DFT results

According to r2SCAN meta-GGA, the Mn-Fe-Co-Pt compound MnFe9CoPt (P4mm) has a lattice constant a of 4.089 Å, a lattice constant c of 8.776 Å, a density of 9.185 g/cm³ and a mean distance to the nearest neighbour of 2.494 Å.
According to r2SCAN meta-GGA, molybdenum tungsten platinum silicide (MoWPt4Si6) (Pm) ((001)-plane biaxial strain: -1%) has a lattice constant a of 5.445 Å, a lattice constant b of 3.464 Å, a lattice constant c of 9.264 Å, a density of 11.68 g/cm³, a mean distance to the nearest neighbour of 2.431 Å and a shortest distance from Mo to its first shell of neighbours of 2.515 Å.
At the r2SCAN meta-GGA level, Co2PdGeSi2 (P4/mmm) shows a lattice constant a of 2.766 Å, a lattice constant c of 9.586 Å, a density of 7.996 g/cm³, a mean distance to the nearest neighbour of 2.446 Å, a shortest distance from Pd to its first shell of neighbours of 2.665 Å and a longest distance from Pd to its first shell of neighbours of 3.133 Å.
At the r2SCAN meta-GGA level, Ge3Si2C (Cm) ((001)-plane biaxial strain: -1%) shows a lattice constant a of 12.15 Å, a lattice constant b of 3.591 Å, a lattice constant c of 5.249 Å, a density of 4.573 g/cm³, a mean distance to the nearest neighbour of 2.129 Å and a shortest distance from C to its first shell of neighbours of 2.008 Å.
At the r2SCAN meta-GGA level, iron cobalt germanide (FeCo3Ge) (Cmcm) (at 6 GPa) shows a lattice constant a of 3.963 Å, a lattice constant b of 14.15 Å, a lattice constant c of 3.967 Å, a density of 9.111 g/cm³, a mean distance to the nearest neighbour of 2.421 Å and a shortest distance from Ge to its first shell of neighbours of 2.430 Å.
As measured, Bi4S3 (R-3m) has a = 4.15, c = 39.19 Å (diffraction) and a density of 7.97 g/cm³ (ikunolite). At the r²SCAN+rVV10 level, ikunolite (Bi4S3) shows a lattice constant a of 4.164 Å, a lattice constant c of 39.93 Å, a density of 7.742 g/cm³ and a mean distance to the nearest neighbour of 2.866 Å.
According to r2SCAN meta-GGA, Au6Sn5 (C2/c) (+0.75% biaxial strain in the (001) plane) has a lattice constant a of 12.23 Å, a lattice constant b of 7.757 Å, a lattice constant c of 10.57 Å, a density of 11.84 g/cm³, a mean distance to the nearest neighbour of 2.790 Å and a shortest distance from Sn to its first shell of neighbours of 2.750 Å.
According to r²SCAN+D3(BJ), Hf4TiS5Se5 (P3m1) ((0001)-plane biaxial strain: +2%) has a lattice constant a of 3.727 Å, a lattice constant c of 29.77 Å, a density of 6.108 g/cm³, a mean distance to the nearest neighbour of 2.585 Å, a shortest distance from Se to its first shell of neighbours of 2.620 Å and a longest distance from Se to its first shell of neighbours of 2.675 Å.
At the HSE06 hybrid DFT level, AgGa2PSe2 (I-4m2) ((001)-plane biaxial strain: +1%) shows a lattice constant a of 3.960 Å, a lattice constant c of 18.10 Å, a density of 5.106 g/cm³, a mean distance to the nearest neighbour of 2.448 Å, a shortest distance from P to its first shell of neighbours of 2.383 Å and a longest distance from P to its first shell of neighbours of 2.383 Å.
When Li2In2SiS6 (Cc) is measured, a = 12.074, b = 7.022, c = 12.08 Å (single crystal, 296 K, single-crystal diffraction, on the paper's own axes) and the density is 3.203 g/cm³ (monoclinic, calculated from X-ray cell). According to HSE06 hybrid DFT, Li2In2SiS6 (Cc) has a lattice constant a of 12.18 Å, a lattice constant b of 7.101 Å, a lattice constant c of 12.16 Å, a density of 3.117 g/cm³, a mean distance to the nearest neighbour of 2.316 Å and a β of the conventional cell of 110.0 °.
According to r2SCAN meta-GGA, silver nickel silicide (Ag3Ni4Si) (P4/mmm) (at 9 GPa) has a lattice constant a of 2.702 Å, a lattice constant c of 13.57 Å, a density of 9.832 g/cm³, a mean distance to the nearest neighbour of 2.502 Å and a mean distance from the Ag site to its 12 nearest neighbours of 2.664 Å.
At the r2SCAN meta-GGA level, Al2BN2P (P3m1) shows a lattice constant a of 3.160 Å, a lattice constant c of 15.59 Å, a density of 3.048 g/cm³ and a mean distance to the nearest neighbour of 1.838 Å.
Experimentally, unstrained ZnSiO3 (ilmenite, R-3) has a density of 5.253 g/cm³ (X-ray density, powder X-ray diffraction). At the r2SCAN meta-GGA level, ZnSiO3 (Ibam) (-1% [001] uniaxial strain) shows a lattice constant a of 9.375 Å, a lattice constant b of 10.96 Å, a lattice constant c of 5.420 Å, a density of 3.373 g/cm³, a mean distance to the nearest neighbour of 1.681 Å and a shortest distance from Si to its first shell of neighbours of 1.617 Å.
Experimentally, unstrained BaMn2Ge2 (I4/mmm) has a = 4.473, c = 10.98 Å (270 K, neutron powder diffraction). At the DFT (PBEsol) level, barium manganese germanide (BaMn2Ge2) (I4/mmm) ((001)-plane biaxial strain: -1%) shows a lattice constant a of 3.988 Å, a lattice constant c of 12.62 Å, a density of 6.494 g/cm³, a mean distance to the nearest neighbour of 2.586 Å, a shortest distance from Ge to its first shell of neighbours of 2.391 Å and a longest distance from Ge to its first shell of neighbours of 2.391 Å.
Experiment gives unstrained PtCoO2 (delafossite, R-3m) a = 2.82, c = 17.8 Å. At the r2SCAN meta-GGA level, PtCoO2 (R-3m) (+1.5% uniaxial strain along [0001]) shows a lattice constant a of 2.814 Å, a lattice constant c of 18.09 Å, a density of 11.48 g/cm³, a mean distance to the nearest neighbour of 1.934 Å, a shortest distance from O to its first shell of neighbours of 1.904 Å and a longest distance from O to its first shell of neighbours of 2.024 Å.
According to r2SCAN meta-GGA, Mg2GeSiO6 (Cc) has a lattice constant a of 9.505 Å, a lattice constant b of 8.886 Å, a lattice constant c of 5.075 Å, a density of 3.886 g/cm³, a mean distance to the nearest neighbour of 1.746 Å and a β of the conventional cell of 102.0 °.
As measured, C4H5N3O5 (P-1) has a = 6.302, b = 6.923, c = 8.233 Å (single crystal, 170 K, single-crystal X-ray diffraction, on the paper's own axes). At the r²SCAN+D3(BJ) level, C4H5N3O5 (P-1) (at 3 GPa) shows a lattice constant a of 6.076 Å, a lattice constant b of 6.641 Å, a lattice constant c of 7.547 Å, a density of 2.060 g/cm³, a mean distance to the nearest neighbour of 1.138 Å and a shortest distance from H to its first shell of neighbours of 0.973 Å.
According to r²SCAN+rVV10, CrMn2I6 (C2/m) (+1% biaxial strain in the (001) plane) has a lattice constant a of 7.322 Å, a lattice constant b of 4.094 Å, a lattice constant c of 20.41 Å, a density of 5.015 g/cm³, a mean distance to the nearest neighbour of 2.861 Å and a shortest distance from Mn to its first shell of neighbours of 2.897 Å.
At the r2SCAN meta-GGA level, cadmium tin zinc oxide (Cd2SnZnO4) (P2/m) (at 16 GPa) shows a lattice constant a of 5.699 Å, a lattice constant b of 3.245 Å, a lattice constant c of 5.524 Å, a density of 8.160 g/cm³, a mean distance to the nearest neighbour of 2.182 Å and a mean distance from the Cd site to its 6 nearest neighbours of 2.333 Å.
As measured, Xe (fcc, Fm-3m) at ambient pressure has a density of 3.78 g/cm³. At the HSE06+D3 level, Xe (P63/mmc) (at 8 GPa) shows a lattice constant a of 3.743 Å, a lattice constant c of 6.116 Å, a density of 5.877 g/cm³, a mean distance to the nearest neighbour of 3.743 Å and a mean distance from the Xe site to its 12 nearest neighbours of 3.744 Å.
According to r²SCAN+D3(BJ), copper tin oxide (CuSn2O3) (P4mm) has a lattice constant a of 3.803 Å, a lattice constant c of 13.22 Å, a density of 6.060 g/cm³, a mean distance to the nearest neighbour of 2.078 Å, a shortest distance from Sn to its first shell of neighbours of 2.198 Å and a longest distance from Sn to its first shell of neighbours of 2.237 Å.
According to HSE06 hybrid DFT, K2Cd2STeSe (Cm) ((001)-plane biaxial strain: +0.75%) has a lattice constant a of 14.83 Å, a lattice constant b of 4.499 Å, a lattice constant c of 8.117 Å, a density of 3.952 g/cm³, a mean distance to the nearest neighbour of 2.771 Å and a shortest distance from Se to its first shell of neighbours of 2.723 Å.
At the r2SCAN meta-GGA level, the Y-Ag-Al compound YAg2Al2 (I4/mmm) shows a lattice constant a of 4.192 Å, a lattice constant c of 11.38 Å, a density of 5.954 g/cm³ and a mean distance to the nearest neighbour of 2.720 Å.
At the r2SCAN meta-GGA level, RuCoNi2Si8 (R-3m) (at 9 GPa) shows a lattice constant a of 3.749 Å, a lattice constant c of 37.51 Å, a density of 5.478 g/cm³, a mean distance to the nearest neighbour of 2.285 Å, a shortest distance from Si to its first shell of neighbours of 2.242 Å and a longest distance from Si to its first shell of neighbours of 2.887 Å.
As measured, unstrained Ti2Sn (hP6, P63/mmc) has a = 4.65 Å. At the r2SCAN meta-GGA level, the Ti-Sn compound Ti2Sn (P63/mmc) (+3% [11-20] uniaxial strain) shows a lattice constant a of 4.724 Å, a lattice constant c of 5.609 Å, a density of 6.440 g/cm³, a mean distance to the nearest neighbour of 2.759 Å, a shortest distance from Sn to its first shell of neighbours of 2.736 Å and a longest distance from Sn to its first shell of neighbours of 3.120 Å.
Experiment gives Ag2SiO3 (P212121) a = 4.527, b = 7.108, c = 9.959 Å (diffraction, on the paper's own axes). Experiment gives unstrained Ag2SiO3 (orthorhombic, P212121) a density of 6070 kg/m³. According to r2SCAN meta-GGA, Ag2SiO3 (P212121) ((001)-plane biaxial strain: -0.75%) has a lattice constant a of 4.516 Å, a lattice constant b of 6.931 Å, a lattice constant c of 10.28 Å, a density of 6.027 g/cm³, a mean distance to the nearest neighbour of 1.820 Å and a shortest distance from Ag to its first shell of neighbours of 2.146 Å.
At the HSE06 hybrid DFT level, SrCaS2O8 (R-3) shows a lattice constant a of 4.975 Å, a lattice constant c of 22.00 Å, a density of 3.379 g/cm³, a mean distance to the nearest neighbour of 1.655 Å, a shortest distance from O to its first shell of neighbours of 1.466 Å and a longest distance from O to its first shell of neighbours of 1.467 Å.
According to r2SCAN meta-GGA, CoIrSb2O8 (P-1) ((010)-plane biaxial strain: -1.5%) has a lattice constant a of 4.487 Å, a lattice constant b of 5.349 Å, a lattice constant c of 5.880 Å, a density of 7.863 g/cm³, a mean distance to the nearest neighbour of 1.915 Å and a shortest distance from O to its first shell of neighbours of 1.814 Å.
At the DFT (PBEsol) level, the Ru-Ir-Ni-Al compound Ru3Ir2NiAl2 (P4/mmm) shows a lattice constant a of 2.729 Å, a lattice constant c of 14.07 Å, a density of 12.68 g/cm³ and a mean distance to the nearest neighbour of 2.586 Å.
According to DFT (PBEsol), CaCuFeGe2 (I-4m2) (remark: not the ground state) has a lattice constant a of 4.055 Å, a lattice constant c of 10.24 Å, a density of 6.012 g/cm³, a mean distance to the nearest neighbour of 2.543 Å, a shortest distance from Ca to its first shell of neighbours of 3.143 Å and a longest distance from Ca to its first shell of neighbours of 3.265 Å.
At the r2SCAN meta-GGA level, In2Al5P3Sb4 (R3m) shows a lattice constant a of 4.232 Å, a lattice constant c of 72.98 Å, a density of 4.156 g/cm³ and a mean distance to the nearest neighbour of 2.537 Å.
When SnSe2 (trigonal, P-3m1) is measured, the density is 6.01 g/cm³. At the r²SCAN+rVV10 level, SnSe2 (I4/mcm) shows a lattice constant a of 6.380 Å, a lattice constant c of 7.504 Å, a density of 6.016 g/cm³, a mean distance to the nearest neighbour of 2.627 Å and a shortest distance from Sn to another atom of 3.122 Å.